Computed values

With PET-OMat-S (machine-learned potential), we obtain for Bi substituting for Se (site 2 of 3) in Cd6S2Se3Te (Cm) (1 in 9) a substitution energy of 2.26 eV.
Calculations on neutral Ag$_\text{Pd}$ (site 2 of 4) in NbPd$_9$Ag$_2$ intermetallic (P4/mmm) (24-atom supercell, referenced to the pure elements) with DFT (r2SCAN) yield an E$_f$ of -0.13 eV.
With DFT-PBEsol, we obtain for a neutral O interstitial in CsCl2 (P-1) (30-atom cell) a calculated largest eigenvalue gap in the neighborhood of the Fermi level of 2.083 eV and a calculated gap between the highest occupied and lowest unoccupied levels of 2.083 eV.
Calculations on Li2H8AsPC2O6 (P21) with SCAN+rVV10 yield a calculated bandgap energy of 5.47 eV.
With DFT (r2SCAN), we obtain for In$_\text{Ta}$ in Ba$_2$TaNbO$_6$ (barium tantalum niobium oxide) (Fm$\bar{3}$m) (1-in-4 replacement) (remark: doubtful) a substitution energy of 2.95 eV.
With WC, we obtain for Ag$_4$Au$_5$Cu intermetallic (P2/m) a density of states N(E) averaged over approximately E$_F$ ± 0.4 eV of 0.271 states/eV per atom.
Calculations on a neutral La-on-Bi antisite (site 1 of 2) in LaBi2AlO6 (R3) (30-atom cell, from the pure elements) with DFT (r2SCAN) yield an E$_f$ of -5.82 eV.
With DFT (r2SCAN), we obtain for neutral Zr$_\text{i}$ in Zr$_5$AlSn$_2$ intermetallic (C2/c) (32-atom supercell, referenced to the pure elements) an E$_f$ of 3.50 eV.
Calculations on Ir$_4$Ta$_2$ScYSb$_3$P (Pm) with PET-OMAD-S (machine-learned potential) yield a polycrystalline shear modulus in the Voigt-Reuss-Hill approximation of 61.86 GPa, a Hill-averaged Young's modulus of 162.3 GPa, a maximum zone-centre vibrational frequency of the computational cell of 269.6 cm^-1, an alloy formation enthalpy from the Pm parent compounds YScTa$_2$Ir$_4$Sb$_4$ and YScTa$_2$Ir$_4$P$_4$ of 32.51 meV/atom, an isotropic Poisson ratio (VRH) of 0.312 and a polycrystalline P-wave velocity of 4.439 km/s.
With mBEEF, we obtain for neutral V$_\text{P}$ (site 1 of 2) in In$_3$N$_2$P (R3) (24-atom supercell, referenced to the pure elements) (remark: doubtful: it includes the strain energy of another functional's geometry) an E$_f$ of 1.72 eV.
With DFT (r2SCAN), we obtain for a (11$\bar{2}$0) slab of Ge$_4$S$_2$SeTe (R3m) (thickness t = 5.9 Å) an electron affinity χ of 4.24 eV.
Calculations on In$_2$Al$_3$GaSe$_6$ (indium aluminum gallium selenide) (Cm) with rev-vdW-DF2 yield a volume per atom of 26.7 Å^3/atom.
Calculations on neutral V$_\text{H}$ in HSbS$_2$ (P$\bar{1}$) (periodic cell with 32 atoms) with r²SCAN+D3(BJ) yield a total magnetization of the cell of 1 μB and a maximum local spin moment of 0.198 μB.
Experiment gives TiO2 (Pbcn) an optical gap of 3.18 eV (nanostructure, roughly, taken as an indirect gap, at an unstated temperature, by EELS and diffuse reflectance, on a nanocrystalline powder). Calculations on P$_\text{Ti}$ in columbite TiO$_2$ (1-in-16 replacement) with hybrid DFT (HSE06) yield a calculated largest eigenvalue gap in the neighborhood of the Fermi level of 3.820 eV and a calculated gap between the highest occupied and lowest unoccupied levels of 0.000 eV.
Calculations on neutral V$_\text{Ca}$ in CaZr$_3$N$_4$ (calcium zirconium nitride) (P6$_3$/mmc) (48-atom supercell, referenced to the pure elements) with DFT-PBEsol yield an E$_f$ of 2.88 eV.
With hybrid DFT (HSE06), we obtain for a (11$\bar{2}$0)-oriented slab of RbMgCrBr$_6$ (rubidium magnesium chromium bromide) (thickness ≈ 10 Å) an electron affinity χ of 5.02 eV.